Calculated properties

compound & symmetry & case & functional & calculated electronic band gap [eV] & measured \\
\hline
monoclinic Li$_5$BiF$_8$ & C2/m, monoclinic & - & HSE12s+SOC & 5.47 & - \\
rhombohedral VPbO$_2$ & R$\bar{3}$m, rhombohedral & under uniaxial strain of +1% in the [11$\bar{2}$0] direction & DFT-r2SCAN & 0.00 & - \\
GeAs & I4mm & - & GAM & 0.00 & GeAs (monoclinic layered, C2/m): band gap = 0.8 eV (single crystal, 77 K, scanning tunnelling spectroscopy) \\
cubic ZrAuAl & F$\bar{4}$3m, cubic & +2% (001) biaxial strain, out-of-plane dimension fixed & WC & 0.39 & - \\